Computed values

Q: What does GW (G0W0@HSE06) give for CaTaNbO6 [Cm]?
A: The computed direct band gap is 6.398 eV.

Q: What does PBEsol give for CsLi2Sb [Amm2]?
A: The computed direct band gap is 0.739 eV.

Task: estimate the r2SCAN result for ordered Zn0.5Cd0.5S0.5Se0.5 [Cm] ((001) biaxial strain, ε = -1%).
Answer: computed direct band gap 1.574 eV
As measured, Zn0.5Cd0.5S0.5Se0.5 (wurtzite, P63mc) has a band gap of 2.43 eV (film, 300 K, optical transmission).

Q: What does LDA give for Al2BP3 [P3m1] ((0001) biaxial strain, ε = -1.5%)?
A: The computed direct band gap is 1.383 eV.

Task: estimate the M08-SO result for NS2O [P-1].
Answer: computed direct band gap 6.024 eV

Q: What does GLLB-SC give for HfO2 (hafnium oxide) [P42/nmc] (+2% strain along the [110] axis, no transverse cell relaxation)?
A: The computed direct band gap is 7.720 eV.
Experiment gives unstrained HfO2 (monoclinic, P21/c) a smallest direct gap of 5.61 eV (powder, 300 K, diffuse reflectance).

Task: estimate the DSH result for ordered Mg0.25Zn0.75Te [Pm].
Answer: computed direct band gap 2.683 eV
Measurements on Mg0.25Zn0.75Te (alloy, F-43m) find a band gap of 2.4 eV (UV-vis-NIR transmittance).

Q: What does HSE06 give for Ti2Ni2GeSi [R3m] (on the lattice of Ti2Pt2GeSi)?
A: The computed direct band gap is 1.348 eV.

Q: What does HSE06 give for Li5YO4 [C2/m]?
A: The computed direct band gap is 3.309 eV.

Q: What does LMBJ give for NaLi2Sb [Amm2]?
A: The computed direct band gap is 1.447 eV.

Task: estimate the HISS result for Ga4BAs5 [I-4].
Answer: computed direct band gap 2.443 eV and reciprocal of the direction-averaged inverse hole effective mass 0.181 m_0

Q: What does PBE0 give for In5GaP6 [C222]?
A: The computed direct band gap is 2.115 eV.

Task: estimate the GW (G0W0@r2SCAN) result for ordered PbSe0.25Te0.75 [Cmmm].
Answer: computed direct band gap 0.795 eV

Task: estimate the HSE06 result for Sc2InN3 [Immm] (+3% axial strain in the [100] direction).
Answer: computed direct band gap 2.842 eV

Task: estimate the r2SCANh result for Ga4Al2Sb3As3 [P-4m2].
Answer: computed direct band gap 1.060 eV

Q: What does r2SCANh give for RbBa2TaO5 [Immm] (+1.6% biaxial strain in (010), no Poisson relaxation)?
A: The computed direct band gap is 4.439 eV.